Computed values

| crystal | space group | theory | volume [Å³/atom] | experiment |
|---|---|---|---|---|
| Hf5MnRh4 intermetallic | No. 123 | r2SCAN meta-GGA | 16.8 | - |
| Ta2VO6 (tantalum vanadium oxide) | No. 12 | r2SCAN+rVV10 | 12.3 | Ta2VO6 (P42/mnm): volume = 11.05 Å³/atom (diffraction) |